DFT results

formula & space group & case & theory & remark & result & observed \\
\hline
FeCoPdRh & Pmmm & on the lattice of FeCoPdNi & vdW-DF-cx & - & D(E) averaged from about 0.2 eV below to about 0.2 eV above E$_F$ 1.063 states/eV per atom; average band velocity magnitude at E$_F$ 3.097 10⁵ m/s; spin polarisation near the Fermi level 2.05 %; largest single-site spin moment (m$_{max}$) 2.692 Bohr magnetons & - \\
Hf$_2$Ti$_3$N$_5$ & R$\bar{3}$m & - & RPBE & - & D(E) averaged from about 0.2 eV below to about 0.2 eV above E$_F$ 0.389 states/eV per atom & - \\
CoNi$_2$Cu & P2/m & - & DFT (PBE) & - & D(E) averaged from about 0.2 eV below to about 0.2 eV above E$_F$ 1.285 states/eV per atom; average band velocity magnitude at E$_F$ 2.415 10⁵ m/s; spin polarisation near the Fermi level -71.82 %; largest single-site spin moment (m$_{max}$) 1.673 Bohr magnetons & - \\
PdCuAuSn & F$\bar{4}$3m & pressurized to 5 GPa & MS2 & - & D(E) averaged from about 0.2 eV below to about 0.2 eV above E$_F$ 0.316 states/eV per atom; average band velocity magnitude at E$_F$ 10.64 10⁵ m/s & - \\
CoNi$_3$Si$_4$ & Pm & biaxial ε$_∥$ = +1.5%, (010) plane & DFT (PBEsol) & - & D(E) averaged from about 0.2 eV below to about 0.2 eV above E$_F$ 0.273 states/eV per atom; strain energy 1.219 meV per atom; average in-plane normal stress (+ tensile, − compressive) 1.186 GPa & - \\
Nb$_2$C & P$\bar{3}$m1 & biaxial ε$_∥$ = +2.4%, (0001) plane & DFT (PBEsol) & - & D(E) averaged from about 0.2 eV below to about 0.2 eV above E$_F$ 0.540 states/eV per atom; strain energy 22.86 meV per atom; average in-plane normal stress (+ tensile, − compressive) 10.79 GPa & - \\
Ti$_3$Co$_3$Si$_2$Ge & P$\bar{6}$ & biaxial ε$_∥$ = -1%, (0001) plane & DFT (PBE) & - & D(E) averaged from about 0.2 eV below to about 0.2 eV above E$_F$ 0.730 states/eV per atom; strain energy 2.177 meV per atom; average in-plane normal stress (+ tensile, − compressive) -2.849 GPa & - \\
LiAg7 & Fm-3m & +0.8% uniaxial strain along [110] & RPBE & - & D(E) averaged from about 0.2 eV below to about 0.2 eV above E$_F$ 0.272 states/eV per atom & - \\
MnIn$_2$TiO$_6$ & P$\bar{6}$m2 & -1% uniaxial deformation along [11$\bar{2}$0] & revPBE & doubtful: the average over energy may be far from the value at the Fermi level itself, and can even change the other way & D(E) averaged from about 0.2 eV below to about 0.2 eV above E$_F$ 0.346 states/eV per atom; spin polarisation near the Fermi level 29.58 % & - \\
Hf$_3$Nb$_3$Si$_2$ & R32 & - & r2SCAN meta-GGA & - & D(E) averaged from about 0.2 eV below to about 0.2 eV above E$_F$ 1.112 states/eV per atom & - \\
ZrPdCo$_2$Si$_4$ & Pm & pressurized to 8 GPa & DFT-LDA & - & D(E) averaged from about 0.2 eV below to about 0.2 eV above E$_F$ 0.404 states/eV per atom & - \\
Zr$_2$Ni$_2$In & P4/mbm & - & WC & - & D(E) averaged from about 0.2 eV below to about 0.2 eV above E$_F$ 0.656 states/eV per atom & - \\
ScNbInC & P-6m2 & - & DFT (PBEsol) & - & D(E) averaged from about 0.2 eV below to about 0.2 eV above E$_F$ 0.383 states/eV per atom & - \\
VReIrPt & Pmm2 & -4.5% biaxial strain in the (001) plane & LAK & - & D(E) averaged from about 0.2 eV below to about 0.2 eV above E$_F$ 0.549 states/eV per atom; average band velocity magnitude at E$_F$ 4.620 10⁵ m/s & - \\
TaN & P6$_3$/mmc & - & r2SCAN meta-GGA & - & D(E) averaged from about 0.2 eV below to about 0.2 eV above E$_F$ 0.219 states/eV per atom; average band velocity magnitude at E$_F$ 5.650 10⁵ m/s & - \\
cubic Mn$_3$Ga & Fm$\bar{3}$m & - & DFT-LDA & - & D(E) averaged from about 0.2 eV below to about 0.2 eV above E$_F$ 1.183 states/eV per atom; average band velocity magnitude at E$_F$ 1.573 10⁵ m/s; largest single-site spin moment (m$_{max}$) 2.052 Bohr magnetons & Mn3Ga (I4/mmm): ordered moment 2 μB (powder, for Mn, neutron diffraction) \\
CaCuO$_2$ & P4/mmm & biaxial ε$_∥$ = -1.5%, (100) plane & DFT (PBE) & - & D(E) averaged from about 0.2 eV below to about 0.2 eV above E$_F$ 0.186 states/eV per atom; average band velocity magnitude at E$_F$ 6.414 10⁵ m/s; strain energy 3.731 meV per atom; average in-plane normal stress (+ tensile, − compressive) -3.349 GPa & - \\
LuNi$_2$B$_2$C & I4/mmm & - & DFT (PBEsol) & - & D(E) averaged from about 0.2 eV below to about 0.2 eV above E$_F$ 0.488 states/eV per atom; intraband plasma frequency ω$_p$ (isotropic average) 4.688 eV; free-carrier plasma energy in the ab plane 4.766 eV; Drude plasma frequency for light polarized along c 4.528 eV; directionally averaged resistivity–mean free path product 9.686 10⁻¹⁶ Ω m²; resistivity–mean free path product in the basal plane 9.542 10⁻¹⁶ Ω m² & plasma energy 4 eV (single crystal), plasma energy 3.3 eV (in the basal plane, at room temperature, by infrared reflectance, on a single crystal) \\
La$_2$Co$_3$Cu$_3$ & Pmmm & biaxial ε$_∥$ = -2.4%, (001) plane & DFT-LDA & doubtful & D(E) averaged from about 0.2 eV below to about 0.2 eV above E$_F$ 0.532 states/eV per atom; average in-plane normal stress (+ tensile, − compressive) -3.818 GPa & - \\
La2FeAlO6 & P4/mmm & - & DFT (PBEsol) & - & D(E) averaged from about 0.2 eV below to about 0.2 eV above E$_F$ 0.259 states/eV per atom; spin polarisation near the Fermi level -58.05 % & - \\
Pt$_3$Se$_2$Te$_4$ & C2/m & ordering with C2/m symmetry, 39% of pairs unlike & PBE+D3(BJ) & - & D(E) averaged from about 0.2 eV below to about 0.2 eV above E$_F$ 0.379 states/eV per atom; energy relative to the Cm ordering 15.87 meV per atom & - \\
NaAs & P4/mmm & - & DFT (PBEsol) & - & D(E) averaged from about 0.2 eV below to about 0.2 eV above E$_F$ 0.331 states/eV per atom; average band velocity magnitude at E$_F$ 10.26 10⁵ m/s & - \\
KNaPbN2 & P-4m2 & +0.75% uniaxial strain along [110] & DFT (PBE) & doubtful & D(E) averaged from about 0.2 eV below to about 0.2 eV above E$_F$ 0.152 states/eV per atom & - \\
Ca$_2$BiNbO$_6$ & P4/mmm & - & r2SCAN meta-GGA & doubtful & D(E) averaged from about 0.2 eV below to about 0.2 eV above E$_F$ 0.138 states/eV per atom & - \\
Ni$_3$Cu$_3$Sn$_2$ & Amm2 & biaxial ε$_∥$ = -2.4%, (100) plane & DFT (PBE) & - & D(E) averaged from about 0.2 eV below to about 0.2 eV above E$_F$ 0.537 states/eV per atom; strain energy 11.40 meV per atom; average in-plane normal stress (+ tensile, − compressive) -5.694 GPa & - \\
HfZrTiN$_3$ & P3m1 & -1% uniaxial deformation along [0001] & DFT (PBE) & - & D(E) averaged from about 0.2 eV below to about 0.2 eV above E$_F$ 0.350 states/eV per atom; strain energy 1.067 meV per atom; applied uniaxial stress (σ > 0 for tension) -3.228 GPa & - \\
WAg & Cmmm & - & revPBE & - & D(E) averaged from about 0.2 eV below to about 0.2 eV above E$_F$ 0.665 states/eV per atom; average band velocity magnitude at E$_F$ 5.797 10⁵ m/s & - \\
PtPd$_2$NiSi$_4$ & Pm & pressurized to 3 GPa & DFT (PBEsol) & - & D(E) averaged from about 0.2 eV below to about 0.2 eV above E$_F$ 0.258 states/eV per atom & - \\
TiNiCuAl & P4mm & (001) biaxial strain, ε$_∥$ = +2.4%, ε$_⊥$ = 0 & DFT (PBEsol) & - & D(E) averaged from about 0.2 eV below to about 0.2 eV above E$_F$ 0.848 states/eV per atom; average band velocity magnitude at E$_F$ 3.366 10⁵ m/s; spin polarisation near the Fermi level 8.54 %; largest single-site spin moment (m$_{max}$) 0.175 Bohr magnetons; strain energy 13.48 meV per atom; average in-plane normal stress (+ tensile, − compressive) 6.689 GPa & - \\
Pt2Ag2AlAs & P4mm & - & revPBE & - & D(E) averaged from about 0.2 eV below to about 0.2 eV above E$_F$ 0.542 states/eV per atom & - \\
L12 NaPb$_3$ & - & - & DFT-LDA & doubtful & D(E) averaged from about 0.2 eV below to about 0.2 eV above E$_F$ 0.456 states/eV per atom; average band velocity magnitude at E$_F$ 6.561 10⁵ m/s & - \\
NbMoCN & P3m1 & +1% uniaxial deformation along [0001] & DFT (PBEsol) & - & D(E) averaged from about 0.2 eV below to about 0.2 eV above E$_F$ 0.372 states/eV per atom; average band velocity magnitude at E$_F$ 3.352 10⁵ m/s; strain energy 1.652 meV per atom; applied uniaxial stress (σ > 0 for tension) 5.592 GPa & - \\